First-principles data

Formula	Symmetry	observed	Method	Remark	ω_max(Γ) [cm⁻¹]
rhombohedral BrF₆K	R3̄m, No. 166	BrF6K (R-3): highest zone-centre phonon = 566 cm⁻¹ (powder, Raman spectroscopy at room temperature)	r²SCAN	has imaginary modes; without LO-TO splitting	566
Cs2PtSb2	Cmcm	-	r2SCAN+rVV10	without LO-TO splitting	214
BaAl4Sb2O12	I4/m	-	r²SCAN	without LO-TO splitting	830
MnRhAs	P-62m	-	r²SCAN	without LO-TO splitting	258
monoclinic O₇Si₂Ti₂	C2/m, No. 12	-	r2SCAN+U	has imaginary modes; without LO-TO splitting	1173
CsBr2F	P4/mmm	-	r2SCAN+rVV10	has imaginary modes; without LO-TO splitting	278
orthorhombic Sr₄CoNbO₈ (strontium cobalt niobium oxide)	Cmmm, No. 65	-	r2SCAN+U	without LO-TO splitting	846
tetragonal YCo₂Ge₂ (yttrium cobalt germanide)	I4/mmm, No. 139	-	r²SCAN	without LO-TO splitting	296
Cu3Mo2O9	P-1	-	r²SCAN	without LO-TO splitting	956
BaAu2O2	I41/amd	-	r²SCAN	without LO-TO splitting	537
monoclinic BiSe₂ (bismuth selenide)	C2/m, No. 12	-	r2SCAN+rVV10	without LO-TO splitting	265
orthorhombic C₄N₆Zn	Pnma, No. 62	-	r2SCAN+rVV10	has imaginary modes; without LO-TO splitting	2355